[EAM (force field)] Cu₇Ag₃ [C2/m, no. 12]: Hill shear modulus = 17.96 GPa, VRH Young's modulus = 51.08 GPa, polycrystalline Poisson's ratio ν (Hill average) = 0.422, polycrystalline P-wave velocity = 3.807 km s⁻¹, S-wave velocity of the polycrystalline material = 1.396 km s⁻¹, elastic Debye temperature θ_D = 196.5 K
[PET-OMat-S (machine-learned potential)] PdSmGe [Cmcm, no. 63]: Hill shear modulus = 34.63 GPa, VRH Young's modulus = 91.80 GPa, highest Gamma-point phonon wavenumber of the calculated cell = 207.9 cm⁻¹, polycrystalline Poisson's ratio ν (Hill average) = 0.326, polycrystalline P-wave velocity = 3.930 km s⁻¹, S-wave velocity of the polycrystalline material = 1.999 km s⁻¹
[SevenNet-l3i5 (machine-learned potential)] Au₁₁Mn₃ [C2/m, no. 12]: Hill shear modulus = 11.33 GPa, VRH Young's modulus = 32.50 GPa, polycrystalline Poisson's ratio ν (Hill average) = 0.434, polycrystalline P-wave velocity = 2.465 km s⁻¹, S-wave velocity of the polycrystalline material = 0.839 km s⁻¹, elastic Debye temperature θ_D = 110.1 K
[MACE-MPA-0 (machine-learned potential)] Ni₉PtFe₂ [Cmmm, no. 65]: Hill shear modulus = 92.64 GPa, VRH Young's modulus = 242.4 GPa, polycrystalline Poisson's ratio ν (Hill average) = 0.308, polycrystalline P-wave velocity = 5.774 km s⁻¹, S-wave velocity of the polycrystalline material = 3.040 km s⁻¹, elastic Debye temperature θ_D = 448.0 K
[SevenNet-l3i5 (machine-learned potential)] Cr₂VHf₂N₅ [R3m, no. 160]: Hill shear modulus = 57.03 GPa, VRH Young's modulus = 157.8 GPa, elastic modulus C11 = 363.2 GPa, elastic modulus C12 = 269.5 GPa, elastic modulus C13 = 153.8 GPa, elastic modulus C33 = 252.3 GPa
[PET-OMat-S (machine-learned potential)] Fe4RhPd3 [P4/mmm]: Hill shear modulus = 70.43 GPa, VRH Young's modulus = 181.3 GPa, elastic modulus C11 = 251.2 GPa, elastic modulus C12 = 32.58 GPa, elastic modulus C13 = 124.9 GPa, elastic modulus C33 = 228.3 GPa
[PET-OMat-S (machine-learned potential)] EuAgAl3 [I4mm]: Hill shear modulus = 33.01 GPa, VRH Young's modulus = 84.14 GPa, elastic modulus C11 = 95.07 GPa, elastic modulus C12 = 35.49 GPa, elastic modulus C13 = 51.19 GPa, elastic modulus C33 = 96.21 GPa
[SevenNet-l3i5 (machine-learned potential)] Fe₅Ti [F4̄3m, no. 216]: Hill shear modulus = 57.01 GPa, VRH Young's modulus = 148.2 GPa, elastic modulus C11 = 179.6 GPa, elastic modulus C12 = 94.66 GPa, elastic modulus C44 = 69.46 GPa, polycrystalline Poisson's ratio ν (Hill average) = 0.299
[PET-MAD-S 1.6 (machine-learned potential)] Pb₂KRbAs₂ [P3m1, no. 156]: Hill shear modulus = 14.75 GPa, VRH Young's modulus = 36.75 GPa, elastic modulus C11 = 43.01 GPa, elastic modulus C12 = 15.77 GPa, elastic modulus C13 = 15.39 GPa, elastic modulus C33 = 38.20 GPa
[MACE-MPA-0 (machine-learned potential)] PbBi₂O₅ [Cmc2₁, no. 36]: Hill shear modulus = 26.28 GPa, VRH Young's modulus = 62.57 GPa, polycrystalline Poisson's ratio ν (Hill average) = 0.191, polycrystalline P-wave velocity = 2.822 km s⁻¹, S-wave velocity of the polycrystalline material = 1.745 km s⁻¹, elastic Debye temperature θ_D = 223.0 K
[PBEsol] InCdKCl₆ [P312, no. 149]: Hill shear modulus = 6.98 GPa, VRH Young's modulus = 18.43 GPa, elastic modulus C11 = 37.92 GPa, elastic modulus C12 = 20.22 GPa, elastic modulus C13 = 11.48 GPa
[PET-OMAD-S (machine-learned potential)] PbSnBe₂P₄ [I4̄, no. 82]: Hill shear modulus = 40.57 GPa, VRH Young's modulus = 102.4 GPa, elastic modulus C11 = 108.4 GPa, elastic modulus C12 = 54.13 GPa, elastic modulus C13 = 52.68 GPa, elastic modulus C33 = 108.2 GPa
[PET-MAD-S 1.6 (machine-learned potential)] ZrMgN₂ [I4₁/amd, no. 141]: Hill shear modulus = 142.2 GPa, VRH Young's modulus = 340.1 GPa, elastic modulus C11 = 405.9 GPa, elastic modulus C12 = 120.9 GPa, elastic modulus C13 = 104.6 GPa, elastic modulus C33 = 253.5 GPa
[PET-MAD-S 1.6 (machine-learned potential)] ZnCd₂MgS₄ [P4̄2m, no. 111]: Hill shear modulus = 20.95 GPa, VRH Young's modulus = 56.63 GPa, elastic modulus C11 = 79.26 GPa, elastic modulus C12 = 54.96 GPa, elastic modulus C13 = 56.24 GPa, elastic modulus C33 = 79.78 GPa
[SevenNet-0 (machine-learned potential)] B₆AlPSb₆ [Imm2, no. 44]: Hill shear modulus = 35.82 GPa, VRH Young's modulus = 96.63 GPa, polycrystalline Poisson's ratio ν (Hill average) = 0.349, empirically estimated Vickers hardness = 5.410 GPa, polycrystalline P-wave velocity = 5.322 km s⁻¹, S-wave velocity of the polycrystalline material = 2.565 km s⁻¹
[GFN1-xTB (tight binding)] Pd7Cu [Fmmm]: Hill shear modulus = 19.52 GPa, VRH Young's modulus = 55.94 GPa, polycrystalline Poisson's ratio ν (Hill average) = 0.433, polycrystalline P-wave velocity = 3.902 km s⁻¹, S-wave velocity of the polycrystalline material = 1.343 km s⁻¹, elastic Debye temperature θ_D = 182.3 K
[EAM (force field)] Ni₉Co₂Fe [P4/mmm, no. 123]: Hill shear modulus = 76.55 GPa, VRH Young's modulus = 200.2 GPa, elastic modulus C11 = 226.9 GPa, elastic modulus C12 = 146.6 GPa, elastic modulus C13 = 147.4 GPa, elastic modulus C33 = 225.6 GPa
[rVV10] PbSn₂S₃ [I4/mmm, no. 139], lattice parameters set to Sn₂HgS₃ values: Hill shear modulus = 32.90 GPa, VRH Young's modulus = 85.88 GPa, elastic modulus C11 = 125.6 GPa, elastic modulus C12 = 89.80 GPa, elastic modulus C13 = 21.34 GPa, elastic modulus C33 = 149.3 GPa
[PET-OMat-S (machine-learned potential)] B2 RhFe [Pm3̄m, no. 221]: Hill shear modulus = 49.65 GPa, VRH Young's modulus = 136.9 GPa, elastic modulus C11 = 207.3 GPa, elastic modulus C12 = 179.7 GPa, elastic modulus C44 = 108.2 GPa, polycrystalline Poisson's ratio ν (Hill average) = 0.379 [observed: Young's modulus 170 GPa (measured Young's modulus)]
[SevenNet-0 (machine-learned potential)] VTiO₄ [Pmc2₁, no. 26]: Hill shear modulus = 19.17 GPa, VRH Young's modulus = 52.68 GPa, polycrystalline Poisson's ratio ν (Hill average) = 0.374, polycrystalline P-wave velocity = 5.975 km s⁻¹, S-wave velocity of the polycrystalline material = 2.683 km s⁻¹, elastic Debye temperature θ_D = 351.0 K
[GFN1-xTB (tight binding)] CuAg₈ [P3̄m1, no. 164]: Hill shear modulus = 22.53 GPa, VRH Young's modulus = 63.27 GPa, elastic modulus C11 = 141.0 GPa, elastic modulus C12 = 93.69 GPa, elastic modulus C13 = 91.24 GPa, elastic modulus C33 = 153.1 GPa
[MACE-MPA-0 (machine-learned potential)] Na2AlGaSSe3 [P1]: Hill shear modulus = 9.74 GPa, VRH Young's modulus = 26.37 GPa, polycrystalline Poisson's ratio ν (Hill average) = 0.353, polycrystalline P-wave velocity = 3.610 km s⁻¹, S-wave velocity of the polycrystalline material = 1.718 km s⁻¹, elastic Debye temperature θ_D = 194.5 K
[PET-OMat-S (machine-learned potential)] V₆CSe₂ [C2/m, no. 12]: Hill shear modulus = 73.33 GPa, VRH Young's modulus = 190.7 GPa, polycrystalline Poisson's ratio ν (Hill average) = 0.300, polycrystalline P-wave velocity = 6.212 km s⁻¹, S-wave velocity of the polycrystalline material = 3.318 km s⁻¹, elastic Debye temperature θ_D = 467.2 K
[MACE-MPA-0 (machine-learned potential)] IrAgCu2Al4 [P3m1]: Hill shear modulus = 34.39 GPa, VRH Young's modulus = 94.39 GPa, elastic modulus C11 = 200.0 GPa, elastic modulus C12 = 100.3 GPa, elastic modulus C13 = 72.65 GPa, elastic modulus C33 = 219.9 GPa
[MACE-MPA-0 (machine-learned potential)] Al₆GaNP₆ [Cm, no. 8]: Hill shear modulus = 44.85 GPa, VRH Young's modulus = 117.0 GPa, polycrystalline Poisson's ratio ν (Hill average) = 0.304, empirically estimated Vickers hardness = 6.772 GPa, polycrystalline P-wave velocity = 7.691 km s⁻¹, S-wave velocity of the polycrystalline material = 4.080 km s⁻¹
[PBEsol] BiCN₂F [Cmcm, no. 63]: Hill shear modulus = 41.03 GPa, VRH Young's modulus = 104.2 GPa, polycrystalline Poisson's ratio ν (Hill average) = 0.270, polycrystalline P-wave velocity = 4.297 km s⁻¹, S-wave velocity of the polycrystalline material = 2.411 km s⁻¹
[PET-OMat-S (machine-learned potential)] MgScAg2 [P4/mmm], on the lattice of MgYAg2: Hill shear modulus = 18.96 GPa, VRH Young's modulus = 49.52 GPa, elastic modulus C11 = 56.44 GPa, elastic modulus C12 = 30.35 GPa, elastic modulus C13 = 38.07 GPa, elastic modulus C33 = 59.87 GPa
[PET-OMAD-S (machine-learned potential)] PtLa₂As₂ [P6₃/mmc, no. 194]: Hill shear modulus = 31.22 GPa, VRH Young's modulus = 83.68 GPa, elastic modulus C11 = 138.3 GPa, elastic modulus C12 = 85.90 GPa, elastic modulus C13 = 66.30 GPa, elastic modulus C33 = 96.44 GPa
[SevenNet-0 (machine-learned potential)] BaMgAg2Nb2O8 [P-3]: Hill shear modulus = 13.15 GPa, VRH Young's modulus = 37.20 GPa, elastic modulus C11 = 102.8 GPa, elastic modulus C12 = 81.08 GPa, elastic modulus C13 = 47.66 GPa, elastic modulus C33 = 98.81 GPa
[PET-OMAD-S (machine-learned potential)] Sn₂BAs [Cmcm, no. 63]: Hill shear modulus = 15.35 GPa, VRH Young's modulus = 42.68 GPa, polycrystalline Poisson's ratio ν (Hill average) = 0.390, polycrystalline P-wave velocity = 3.546 km s⁻¹, S-wave velocity of the polycrystalline material = 1.504 km s⁻¹, elastic Debye temperature θ_D = 187.2 K
[PBEsol] SrCd2P2 [P-3m1]: Hill shear modulus = 36.95 GPa, VRH Young's modulus = 92.14 GPa, elastic modulus C11 = 122.1 GPa, elastic modulus C12 = 38.46 GPa, elastic modulus C13 = 33.17 GPa
[SevenNet-0 (machine-learned potential)] GaMnIrFe [F4̄3m, no. 216]: Hill shear modulus = 17.15 GPa, VRH Young's modulus = 49.86 GPa, elastic modulus C11 = 180.5 GPa, elastic modulus C12 = 180.1 GPa, elastic modulus C44 = 56.19 GPa, polycrystalline Poisson's ratio ν (Hill average) = 0.454